Computed values

Compound & Space group & Case & Functional & Remark & Result & experiment \\
\hline
M'-type YTaO$_4$ & - & at the r2SCAN geometry & G0W0@r²SCAN, plus r²SCAN's shift by spin-orbit coupling & - & theoretical minimum direct energy gap 6.71 eV & YTaO4 (C2/c): optical gap 5.0 eV (single crystal, absorption edge from Tauc plots of polarized transmittance) \\
orthorhombic Fe$_4$O$_5$ & Cmcm & - & r2SCAN meta-GGA & - & mean atomic volume 10 Å3/atom & volume 9.94 Å³/atom (diffraction) \\
khatyrkite (CuAl$_2$) & - & - & vdW-DF2 & - & mean atomic volume 16 Å3/atom & volume 14.96 Å³/atom (diffraction) \\
L10 FePt & P4/mmm & - & OFR2 & - & spin moment of iron 3.06 μB; spin moment of platinum 0.00 μB & ordered moment 2.8 μB (for Fe, by neutron diffraction, on a bulk sample) \\
rock salt VN & Fm$\bar{3}$m & - & rVV10 & - & C33 521 GPa; C44 118 GPa; C66 118 GPa & VN (Fm-3m): C44 133 GPa (film, line-focus acoustic microscopy) \\
γ-CuBr & F$\bar{4}$3m & - & B3LYP & of the electrons alone, at long wavelengths & optical refractive index 2.02; birefringence 0.000 & refractive index 2.045 (at 1064 nm) \\
B1 NaBr & - & - & GGA-PBEsol & - & K$_0$ 22 GPa & bulk modulus 22.6 GPa (4.2 K) \\
HoPO4 & I41/amd & - & HSE06 hybrid DFT & - & K$_0$ 151 GPa & bulk modulus 152 GPa (zircon, single crystal, 300 K, high-pressure single-crystal XRD) \\
Ca4Al6WO16 & I-43m & - & HSE06+D3 & D3 may have made this false & theoretical minimum direct energy gap 5.68 eV & - \\
cubic CaF$_2$ & Fm$\bar{3}$m & - & GGA-PBEsol & - & compressional wave velocity v$_p$ 6.61 km/s; transverse elastic wave velocity 3.59 km/s; θ$_{Debye}$ 499 K & longitudinal speed of sound 6.696 km/s (273.1 K, Hill average of single-crystal constants), transverse speed of sound 3.67 km/s (295.5 K, Hill average of single-crystal constants), Debye temperature 474 K (fluorite, calorimetric) \\
211 MAX phase V$_2$AlC & - & - & r2SCAN meta-GGA & - & C33 347 GPa; C44 158 GPa; C66 133 GPa & - \\
ZnO & - & - & B3LYP & - & theoretical band gap E$_g$ 2.8 eV & band gap 3.2 eV (300 K) \\